Computed values

Within DFT-PBEsol, CdMgSe2 (Pmc2_1) is found to have a computed electronic band gap of 1.50 eV.
Within vdW-DF, the (100) surface of In2GaAl3As6 (C2/m) (20.4 Å film) is found to have a DOS within ~0.2 eV of EF of 0.332 states/eV per atom.
Within MACE-MPA-0+D3(BJ) (machine-learned potential), Ba2TiSnO6 (Fm-3m) is found to have an E_form of -2.89 eV per atom.
Within PET-OMAD-S (machine-learned potential), a neutral Te-site vacancy (V_Te) (next to 1 Mo and 2 Ti) in WTiMo2Te8 (Pmm2) (vs. pure elements, 24 atoms/cell) (remark: doubtful: it includes the strain energy of another functional's geometry) is found to have an E_form of 2.23 eV.
Within DFT-PBE, a neutral Zr self-interstitial (Zr_i) in alpha-zirconium (vs. pure elements, 36 atoms/cell) (remark: doubtful: it includes the strain energy of another functional's geometry) is found to have an E_form of 4.18 eV.
The (100) surface plane of MgSiO3 (magnesium metasilicate) (C2/m) (thickness t = 15.5 Å) was studied in WC (remark: doubtful: it includes the strain energy of another functional's geometry), where its surface energy equals 1.35 J/m2.
Within SCAN, a (001)-oriented cubic tin monotelluride surface (thickness t = 9.6 Å) is found to have an ionisation energy of 4.22 eV.
Within DFT-PBEsol, Au substituting for Li in Li2Sn5 (P4/mbm) (1 in 8) is found to have a cell length a of 10.25 angstrom, a c lattice constant of 3.087 angstrom, an average nearest-neighbor distance at the 12-coordinate dopant site of 3.112 angstrom and a change in cell volume per atom of 0.866 %.
A neutral Ru antisite on the P site (Ru_P) (site 1 of 6) in β-ruthenium tetraphosphide (P-1) (cell size N_atoms = 30) was studied in vdW-DF-cx, where its net spin magnetization integrated over the cell equals 1 μ_B and its maximum spin magnetic moment on a single atom equals 0.502 μ_B.
Ga2Al3As2Sb3 (Cm) was studied in DFT (LDA), where its E_form equals -0.22 eV per atom.
Mn on the Cr site (Mn_Cr) in magnesiochromite (magnesium chromite) (Mn doping level: 12.5%) was studied in DFT (r2SCAN) (remark: not the ground state), where its computed largest gap near EF equals 0.685 eV and its computed highest occupied to lowest unoccupied eigenvalue gap equals 0.685 eV. When MgCr2O4 (Fd-3m) is measured, the band gap is 3.1 eV (nanostructure).
The (001) surface of MnFe2Co2 (C2/m) (13.3 Å film) was studied in PET-OMat-S (machine-learned potential), where its surface energy equals 2.74 J/m2.
Within DFT (r2SCAN), O on the N site (O_N) in Zr2CN (R-3m) (1 of 7 replaced) is found to have a DOS within ~0.4 eV of EF of 0.244 states/eV per atom.
Within DFT (r2SCAN), Al2In2AsSb3 (Amm2) is found to have a mean atomic volume of 30.4 A^3/atom.
Within DFT-PBEsol, Au on the Ge site (Au_Ge) (next to 1 Se and 5 Te) in Sn4Ge2Se3Te3 (Pm) (1 of 4 replaced) is found to have an energy of substitution of 0.53 eV.
Within DFT-PBEsol, a (11-20)-oriented InGa2Al2As5 surface (R3m) (thickness t = 4.1 Å) is found to have an ionisation energy of 5.37 eV.
A sheet of W2MoS6 (Cm) (2 layers) was studied in rVV10 (remark: doubtful), where its ionisation energy equals 5.53 eV.
a (001)-oriented rutile molybdenum(IV) oxide surface (P4_2/mnm) (thickness t = 4.0 Å) was studied in DFT (r2SCAN), where its mean nearest-neighbour distance equals 1.929 angstrom, its height difference between the highest and lowest nuclei in the film equals 2.561 angstrom and its minimum interatomic distance equals 1.921 angstrom.
Within DFT-PBE, a neutral Mg-site vacancy (V_Mg) in MgZnO2 (Cmmm) (cell size N_atoms = 32) is found to have a net spin magnetization integrated over the cell of 2 μ_B and a maximum spin magnetic moment on a single atom of 0.312 μ_B.
Within MACE-MPA-0 (machine-learned potential), Sc2Ta2GaAs (F222) is found to have an E_form of -0.42 eV per atom.
Within DFT-PBEsol, Pa4S7O (P-43m) is found to have a mean atomic volume of 20.8 A^3/atom.
A neutral Al interstitial in GaAl4As3Sb2 (Cm) (30-atom cell) was studied in DFT-PBE (remark: doubtful), where its net spin magnetization integrated over the cell equals 0.029 μ_B and its maximum spin magnetic moment on a single atom equals 0.001 μ_B.
a (010)-oriented MnP-type palladium monogermanide surface (thickness t = 7.2 Å) was studied in DFT-PBEsol, where its computed electronic band gap equals 0.00 eV.
Within DFT-PBEsol, TiMoAlC (P-3m1) is found to have a minimum optical phonon frequency ω_min at the Γ point (imaginary modes negative) of 94.73 1/cm.